First-principles data

r2SCAN run on Sr6ScAl(BO3)6 (space group R-3) finished: volume = 11.8 Å³ per atom
r2SCAN+U run on Na2CrO4 (space group R-3), (10-10) surface, no spin (remark: perhaps lowered by a distortion) finished: surface energy = 0.34 J/m²
r2SCAN run on Ni2Y3Si3 (space group Cmcm), (0 4 1)-oriented surface, no spin finished: work function = 3.08 eV
r2SCAN run on K5Au3Hf4O12 (space group C2/m) finished: density = 7.63 g/cm³, energy above competing phases = 75 meV/atom, cohesive energy = 5.51 eV/atom
r2SCAN+rVV10 run on RhZn3Mg12Te16 (space group I-43m) finished: magnetic moment = 0.00 μB per atom
r2SCAN run on RuSrSi (space group P4/nmm) finished: shear modulus = 29 GPa, Young's modulus = 67 GPa
r2SCAN run on ZnNi5Co4 (space group Cmmm) finished: theoretical band gap = 0.00 eV
HSE06 run on ordered In0.5Ga0.5N (space group P-4m2) finished: theoretical least direct gap = 0.80 eV, theoretical band gap with spin-orbit coupling = 0.80 eV; vs experimental value: In0.5Ga0.5N (alloy, wurtzite, P63mc): band gap = 1.75 eV (film, 295 K, optical absorption)
r2SCAN run on NbSn2O4 (space group P42/m) finished: density = 5.74 g/cm³, energy above competing phases = 98 meV/atom, cohesive energy = 5.44 eV/atom
r2SCAN run on iron monoaluminide (space group P4/mmm) finished: shear modulus = 82 GPa, Young's modulus = 206 GPa; vs experimental value: FeAl (Pm-3m): Young's modulus = 260 GPa
r2SCAN+U run on VLi2O3 (space group C2/m) finished: volume = 8.5 Å³ per atom
HSE06 with spin-orbit coupling where it matters, over all directions run on RbAl7O2N6 (space group I-4m2), carriers: electrons finished: electron effective mass = 0.52 electron masses
r2SCAN+rVV10 run on Ta32Se5S8 (space group C2/m) finished: magnetic moment = 0.00 μB per atom
r2SCAN+rVV10 run on MnBiSbSeS3 (space group Cmc21), (1 3 0)-oriented surface finished: surface energy = 0.49 J/m²
r2SCAN+rVV10 run on La3Sb3N (space group C2/m) finished: formation energy = -1.32 eV per atom
r2SCAN, against HSE06's band edges run on tetragonal lanthanum oxyfluoride, missing F atom (v_{F}) finished: defect's donor level, below the conduction-band bottom = 2.12 eV, defect's acceptor level, above the valence-band top = 5.28 eV, defect's deepest level, from the nearer band edge = 2.12 eV
r2SCAN run on ZrVN (space group P4/nmm), (001) surface finished: work function = 2.53 eV
r2SCAN run on orthorhombic barium orthosilicate, (0 0 1)-oriented surface finished: surface energy = 0.65 J/m²
r2SCAN run on EuSbO4 (space group P21/c) finished: density = 7.25 g/cm³, energy above competing phases = -55 meV/atom, cohesive energy = 5.01 eV/atom
r2SCAN run on AgTi2C (space group P21/m) finished: volume = 14.0 Å³ per atom
r2SCAN run on TlBa2LaHf4O12 (space group Pm) finished: density = 8.88 g/cm³, energy above competing phases = 42 meV/atom, cohesive energy = 6.94 eV/atom
r2SCAN run on Al13Ga2La15Pb2O48 (space group R3), (0001)-oriented surface (remark: may be polar) finished: surface energy = 1.58 J/m²
r2SCAN run on Be12Co (space group I4/mmm), (1 0 0)-oriented surface, no spin finished: surface energy = 1.81 J/m²
HSE06 run on SbAsPCl13 (space group Cmc21) finished: theoretical band gap = 3.08 eV
HSE06 run on KGa3F8 (space group P4/nmm) finished: theoretical least direct gap = 4.61 eV, theoretical band gap with spin-orbit coupling = 4.57 eV
r2SCAN+rVV10 run on B5AsP4 (space group I-4) finished: volume = 12.0 Å³ per atom
r2SCAN run on Al7Cu5Ca (space group Imm2), (0 0 1)-oriented surface finished: surface energy = 1.32 J/m²
r2SCAN run on UFe4P12 (space group Im-3) finished: formation energy = -0.55 eV per atom
PBEsol run on FeReB4 (space group Pmma), (0 1 1)-oriented surface finished: surface energy = 3.19 J/m²
r2SCAN+rVV10 run on Bi3Li4SbSe8 (space group P3m1) finished: density = 5.64 g/cm³, energy above competing phases = 25 meV/atom, cohesive energy = 3.17 eV/atom
r2SCAN run on Ac3Se4 (space group I-43d), (3 2 1)-oriented surface finished: surface energy = 0.63 J/m²
r2SCAN run on KTaTeO6 (space group Imma), (001) surface (remark: may be polar) finished: surface energy = 1.26 J/m²